Computed values

Q: What does vdW-DF3-opt2 give for substitutional Au on the Pt site (Au_Pt) (site 1 of 5) in tetragonal Pt14VZn (P4/mmm) (1 in 28)?
A: The electronic density of states near the Fermi level (within about 0.4 eV) is 1.020 states/eV per atom.

Task: estimate the r²SCAN result for monoclinic Al4C4Ta7Zr (Cm).
Answer: mean atomic volume 14.6 Å³ per atom

Q: What does PBEsol give for a neutral C-site vacancy (VC) in tetragonal C2CsCu (P42/mmc) (32-atom cell) (remark: doubtful: differences from other cells or methods may come from unequal k-meshes, smearings or other settings)?
A: The highest spin moment of any atom is 0.935 μ_B.

Task: estimate the WC result for tetragonal B2NbTa (P4/mmm) (remark: doubtful: it includes the strain energy of another functional's geometry).
Answer: energy of mixing ΔE_mix (reference states: TaB and NbB, both in space group Fm-3m) -1.993 meV/atom

Q: What does HISS give for the (110) surface plane of cubic Ag2InZr (Fm-3m) (7.1 Å film)?
A: The calculated band-gap energy is 0.00 eV.

Task: estimate the HSE06+D3(BJ) result for a 2D slab of orthorhombic MoS2Se2W (Pmc21) (1 layer) (remark: doubtful: it includes the strain energy of another functional's geometry).
Answer: E_form -0.71 eV atom⁻¹

Task: estimate the PBEsol result for a neutral Np-on-Na antisite in Na4NpO5 (I4/m) (30-atom cell, from the pure elements).
Answer: formation enthalpy -1.02 eV

Task: estimate the HSE06 result for a neutral Rh-on-Zn antisite defect (RhZn) in tetragonal IrRh2Zn (I-4m2) (32-atom cell) (remark: doubtful: the average over energy may be far from the value at the Fermi level itself, and can even change the other way).
Answer: electronic density of states near the Fermi level (within about 0.4 eV) 0.536 states/eV per atom

Q: What does PBEsol give for hexagonal AlAuSc (P-62c)?
A: The electronic density of states near the Fermi level (within about 0.4 eV) is 0.461 states/eV per atom.

Task: estimate the PBEsol result for a neutral Al vacancy (site 1 of 2) in In5GaAl2As8 (Pm) (32-atom cell) (remark: doubtful: the moment doesn't fit the electron count, so bands are partly filled on this k-mesh).
Answer: M_tot per cell 0.517 μ_B and highest spin moment of any atom 0.106 μ_B

Task: estimate the LDA result for As substituting for Sn (site 2 of 2) in ScRu4Sn3 (I4/mmm) (1 in 12) (remark: doubtful: it includes the strain energy of another functional's geometry).
Answer: substitution energy 0.41 eV

Task: estimate the PBEsol result for Ge substituting for Al in Ca3Al2Si2 (C2/m) (1 in 10).
Answer: substitution energy -0.42 eV

Q: What does PBEsol give for hexagonal BiK4Rb2Sb (P-6m2)?
A: The polycrystalline shear modulus in the Voigt-Reuss-Hill approximation is 4.79 GPa, the polycrystalline Young's modulus (Hill) is 12.62 GPa, the C11 is 20.13 GPa, the C12 is 12.72 GPa and the C13 is 2.70 GPa.

Q: What does PBEsol give for monoclinic CoIrRhV (P2/m)?
A: The mean atomic volume is 12.5 Å³ per atom.

Task: estimate the LDA result for the (100) surface plane of tetragonal CuSb2U (P4/nmm) (8.6 Å film) (remark: doubtful: it includes the strain energy of another functional's geometry).
Answer: surface energy γ 1.24 J m⁻²

Q: What does HSE06+D3(BJ) give for a sheet of ZrBrCl (R3m) (3 layers)?
A: The calculated band-gap energy is 0.72 eV.

Q: What does LDA give for the (11-20) surface of YSc2N (R-3m) (9.7 Å film)?
A: The work function is 2.43 eV.

Q: What does PET-OMat-S (machine-learned potential) give for the (11-20) surface of RuCoNi2 (R-3m) (7.6 Å film)?
A: The surface energy γ is 2.33 J m⁻².

Task: estimate the HSE12 result for the (100) surface plane of tetragonal CoCu2O2S2Sr2 (I4/mmm) (3.8 Å film).
Answer: electronic density of states near the Fermi level (within about 0.2 eV) 0.145 states/eV per atom, DOS spin polarization near EF -40.75 % and highest spin moment of any atom 2.510 μ_B

Q: What does mBEEF give for cubic B6Co23 (Fm-3m) (remark: doubtful: it includes the strain energy of another functional's geometry)?
A: The E_form is -0.11 eV atom⁻¹.

Q: What does PET-MAD-S 1.6 (machine-learned potential) give for hexagonal AsMgRu (P-62m)?
A: The incompressibility is 127 GPa.

Task: estimate the PBEsol result for a neutral Pt-site vacancy (VPt) (site 3 of 3) in tetragonal Ga3PdPt4Sr2 (P-4m2) (30-atom cell, from the pure elements).
Answer: formation enthalpy 0.81 eV

Task: estimate the PBEsol result for a slab model of the (110) surface of Ag2CuMg (about 11 Å thick).
Answer: unit-cell edge length a 4.448 Å, lattice parameter b 6.291 Å, mean nearest-neighbor separation 2.682 Å and distance between the outermost atomic planes 9.227 Å

Q: What does r2SCAN+rVV10 give for a neutral Se-site vacancy (VSe) (site 3 of 3) in monoclinic Nb2S5Se3W2 (Cm) (24-atom cell)?
A: The electronic density of states near the Fermi level (within about 0.4 eV) is 0.428 states/eV per atom.

Q: What does HISS give for substitutional Mo on the Ta site (MoTa) in rhombohedral S2Ta (R-3m) (1 in 8)?
A: The electronic density of states near the Fermi level (within about 0.4 eV) is 0.390 states/eV per atom.

Task: estimate the r²SCAN result for substitutional N on the O site (NO) (site 1 of 3) in monoclinic IrLaO5 (C2/c) (5% N).
Answer: electronic density of states near the Fermi level (within about 0.4 eV) 0.409 states/eV per atom, DOS spin polarization near EF 34.18 %, M_tot per cell 4.991 μ_B and highest spin moment of any atom 0.556 μ_B

Task: estimate the r²SCAN result for hollandite-type Cr4KO8.
Answer: unit-cell edge length a 9.745 Å and c 2.937 Å
Measurements on it find a = 9.76, c = 2.93 Å.

Q: What does DD-r2SCANH+SOC give for a neutral Te-site vacancy (VTe) (site 6 of 6) in trigonal MoTe6W2 (P3m1) (36-atom cell) (remark: doubtful: the k-mesh, or the interpolation on it, may be too coarse)?
A: The calculated energy gap between occupied and unoccupied states is 0.017 eV.

Task: estimate the r²SCAN result for a neutral Ba-site vacancy (VBa) (site 1 of 2) in trigonal Ba3Fe2O9Y (P-3m1) (30-atom cell, from the pure elements).
Answer: formation enthalpy 9.01 eV

Q: What does SCAN+rVV10 give for substitutional Sn on the Al site (SnAl) (site 2 of 2) in monoclinic Al2As3B3Sb2 (C2) (1 in 10) (remark: doubtful: it includes the strain energy of another functional's geometry)?
A: The substitution energy is 1.93 eV.

Q: What does PBEsol give for MgYPd2 (P4/mmm)?
A: The softest optical mode frequency at q = 0 (negative if unstable) is 101.5 cm-1.

Q: What does PBEsol give for a slab model of the (101) surface of Ge2Ru3Ta (about 11 Å thick (on the ordered crystal's own axes))?
A: The work function is 4.64 eV.